First-principles data

Ti4N3O (Cmmm), constrained to the Zr4N3O lattice
functional: HSE06
computed band gap: 0.0 eV

YScIn2N4 (P4mm)
functional: r2SCAN
formation energy: -1.0 eV/atom

Cd3ZnS2Te2 (P3m1)
functional: r2SCANh
computed smallest direct gap: 1.053 eV

Cs2GeP2 (Ibam)
functional: HSE06
volume: 35 Å³/atom

D1a WNi4, +2% [100] uniaxial strain, lateral dimensions fixed
functional: r2SCAN
remark: without LO-TO splitting
highest zone-center phonon frequency: 260 cm-1

Fe4Ag5 (I4/mmm)
functional: PBEsol
lowest optical phonon at the zone centre (negative if imaginary): 74.88 cm⁻¹

VNb3 (P4/mmm)
functional: MS2
density of states within about 0.2 eV of the Fermi level: 1.705 states/eV per atom
mean Fermi velocity: 3.994 10⁵ m/s

Ag2ZnPbTe4 (I-42m), at 4 GPa
functional: PBEsol
volume: 30 Å³/atom

CaZrP2 (R-3m)
functional: PBEsol
remark: without LO-TO splitting
highest zone-center phonon frequency: 327 cm-1

Li2GeSe3 (Imm2)
functional: LAK
formation energy: -0.9 eV/atom

CdPbSeTe (P3m1)
functional: r2SCAN
computed smallest direct gap: 1.446 eV

NbMo2Pt (P4/mmm)
functional: PET-MAD-S 1.6 (machine-learned potential)
lowest optical phonon at the zone centre (negative if imaginary): 80.17 cm⁻¹

CdI2-type tin diselenide
functional: r2SCAN+D3(BJ)
computed band gap: 0.9 eV
measured: optical gap 1.21 eV (300 K, piezoreflectance)

Pd4Se (P-421c), uniaxially strained by +1.2% along [001]
functional: AM05
volume: 15 Å³/atom

HfPt3 (Pm-3m), constrained to the TiPt3 lattice
functional: WC+SOC
density of states within about 0.2 eV of the Fermi level: 0.071 states/eV per atom

W4Nb3Mo (Cm), +1.5% biaxial strain in (001), no Poisson relaxation
functional: r2SCAN
mean distance to the nearest neighbour: 2.768 Å
shortest distance from W to its first shell of neighbours: 2.764 Å
longest distance from W to its first shell of neighbours: 2.835 Å

dicalcium cuprate (Immm), uniaxially strained by +0.5% along [001]
functional: r2SCAN
lattice constant a: 3.245 Å
lattice constant b: 3.777 Å
lattice constant c: 12.16 Å
density: 4.273 g/cm³
mean distance to the nearest neighbour: 2.051 Å
shortest distance from O to its first shell of neighbours: 1.888 Å
measured: Ca2CuO3 (Immm): a = 3.259, b = 3.779, c = 12.239 Å (diffraction, on the paper's own axes); unstrained Ca2CuO3 (Immm): density 4.21 g/cm³ (single crystal, X-ray density)

TiB (Cmcm)
functional: SevenNet-l3i5 (machine-learned potential)
volume: 11 Å³/atom
measured: TiB (Pnma): volume 10.67 Å³/atom (diffraction)

CdHgZn2Se4 (P3m1)
functional: PET-OMAD-S (machine-learned potential)
shear modulus (Hill average): 19.11 GPa
Young's modulus (Hill average): 51.39 GPa
elastic constant C11: 77.50 GPa
elastic constant C12: 42.59 GPa
elastic constant C13: 38.81 GPa
elastic constant C33: 103.2 GPa

SiS2 (P3221), at 1.5 GPa
functional: HSE06
lowest optical phonon at the zone centre (negative if imaginary): 65.74 cm⁻¹

ZrCoNiSi2 (I-4m2)
functional: r2SCAN
volume: 14 Å³/atom

Sr2SiF8 (C2/m), +3% uniaxial strain along [001]
functional: r2SCANh
computed smallest direct gap: 8.568 eV
energy relative to the unstrained cell: 4.322 meV/atom
uniaxial stress, positive in tension: 3.202 GPa

Sc2GaN3 (I4/mmm), +1% equibiaxial strain in (001)
functional: r2SCAN
energy relative to the unstrained cell: 2.318 meV/atom
mean in-plane stress, positive in tension: 3.537 GPa

YNb3Al8 (R3m)
functional: r2SCAN+SOC
density of states within about 0.4 eV of the Fermi level: 0.435 states/eV per atom

Ca3Mg3Zn2 (P-62m)
functional: PET-OMAD-S (machine-learned potential)
volume: 26 Å³/atom

SbAsV2O8 (P2)
functional: HSE06
lowest optical phonon at the zone centre (negative if imaginary): -242.3 cm⁻¹

ordered Ge0.25Si0.75C (P-4m2), uniaxially strained by +1.5% along [001]
functional: r2SCAN
lattice constant a: 3.107 Å
lattice constant c: 8.944 Å
density: 3.940 g/cm³
mean distance to the nearest neighbour: 1.904 Å
shortest distance from Ge to its first shell of neighbours: 1.963 Å
longest distance from Ge to its first shell of neighbours: 1.963 Å

Sc3TiSn2N2 (P3m1)
functional: MACE-MPA-0 (machine-learned potential)
remark: without LO-TO splitting
highest zone-center phonon frequency: 440 cm-1

Sc3As2Se (Immm)
functional: WC
density of states within about 0.2 eV of the Fermi level: 0.324 states/eV per atom

EuTi2Ir2 (I4/mmm), on the lattice of CaTi2Ir2
functional: HSE12s
density of states within about 0.2 eV of the Fermi level: 0.603 states/eV per atom
spin polarisation near the Fermi level: 43.09 %
largest spin moment on one atom: 7.008 μB

SiC (Cmmm), +0.8% biaxial strain in the (001) plane
functional: r2SCAN+D3(BJ)
lowest optical phonon at the zone centre (negative if imaginary): 258.7 cm⁻¹

MgFePt2 (P4/mmm), +0.5% equibiaxial strain in (001)
functional: HSE06
volume: 15 Å³/atom